Simulation summary

Task: estimate the PBEsol result for SrMgAl4 [#191].
Answer: bulk modulus 46 GPa

Q: What does MACE-MPA-0+D3(BJ) (machine-learned potential) give for TiZr3S6Se2 [#166]?
A: The bulk modulus is 47 GPa.

Task: estimate the PET-MAD-S 1.6 (machine-learned potential) result for YWF6 [Fm-3m].
Answer: bulk modulus 92 GPa

Q: What does SevenNet-0 (machine-learned potential) give for Zr6WPd [#139]?
A: The bulk modulus is 103 GPa.

Task: estimate the PBEsol result for SrPbF6 [#148].
Answer: bulk modulus 46 GPa

Q: What does SevenNet-0 (machine-learned potential) give for UCuP2 [#129]?
A: The bulk modulus is 101 GPa.

Task: estimate the r²SCAN result for perovskite-type Mn4C [#221] (remark: doubtful).
Answer: bulk modulus 107 GPa

Task: estimate the PET-OMat-S (machine-learned potential) result for In6Al2Sb3As5 [#160].
Answer: bulk modulus 46 GPa

Task: estimate the PET-OMAD-S+D3(BJ) (machine-learned potential) result for Sb2S2Se [#160].
Answer: bulk modulus 47 GPa

Q: What does PBEsol give for PuIn2 [P6/mmm] (remark: not the ground state)?
A: The bulk modulus is 59 GPa.

Task: estimate the r²SCAN result for CsTaCl6 [#216].
Answer: bulk modulus 6 GPa

Q: What does r²SCAN give for Au3VSSe3 [#160]?
A: The bulk modulus is 35 GPa.

Q: What does MACE-MPA-0 (machine-learned potential) give for InZrN2 [#74]?
A: The bulk modulus is 152 GPa.

Q: What does r²SCAN give for CoPt5 [#12] (at 16 GPa)?
A: The bulk modulus is 333 GPa.

Task: estimate the PET-OMAD-S (machine-learned potential) result for BaRh3Cd2 [P6/mmm].
Answer: bulk modulus 108 GPa

Experimentally, BaO (halite, Fm-3m) has a bulk modulus of 66.2 GPa (isothermal).
Task: estimate the LDA result for B8 BaO.
Answer: bulk modulus 83 GPa

Q: What does r²SCAN give for Fe5Hg [Cmmm]?
A: The bulk modulus is 148 GPa.

Task: estimate the SevenNet-l3i5 (machine-learned potential) result for Sc2Zr2O7 [Fd-3m].
Answer: bulk modulus 159 GPa

Task: estimate the PET-MAD-S 1.6 (machine-learned potential) result for CsRbK2Cl4 [P2/m].
Answer: bulk modulus 16 GPa

Q: What does PET-OMat-S (machine-learned potential) give for Ti3Mg5 [#47]?
A: The bulk modulus is 55 GPa.

Q: What does PET-OMat-S (machine-learned potential) give for Sr2AuGa [#160]?
A: The bulk modulus is 14 GPa.

Task: estimate the PET-OMat-S (machine-learned potential) result for Nb5CoSi2 [#115].
Answer: bulk modulus 173 GPa

Q: What does PBEsol give for HfPd7 [#225] (at 3 GPa)?
A: The bulk modulus is 218 GPa.

Task: estimate the r²SCAN result for SrCaPt2O6 [C2/m].
Answer: bulk modulus 164 GPa

Task: estimate the r²SCAN result for LaRuRhPt3 [#74].
Answer: bulk modulus 195 GPa

Task: estimate the SevenNet-0 (machine-learned potential) result for MgScNO [Pbcm].
Answer: bulk modulus 131 GPa

Task: estimate the MACE-MPA-0 (machine-learned potential) result for WMoO6 [Cmmm].
Answer: bulk modulus 155 GPa

Q: What does rVV10 give for MgPd5Sn [#123]?
A: The bulk modulus is 119 GPa.

Q: What does PBEsol give for Hf2Co [I4/mcm] (on the lattice of Ta2Co)?
A: The bulk modulus is 228 GPa.

Task: estimate the PET-OMat-S (machine-learned potential) result for Ta5W4Ru [#123].
Answer: bulk modulus 240 GPa

In experiments on MoN (P63mc), the bulk modulus is 335 GPa (hexagonal delta, powder, synchrotron XRD in diamond-anvil cell).
Task: estimate the PBEsol result for delta-MoN [P63mc].
Answer: bulk modulus 366 GPa

Q: What does PBEsol give for CsInCdCl6 [#149] (on the lattice of CsGaCdCl6)?
A: The bulk modulus is 23 GPa.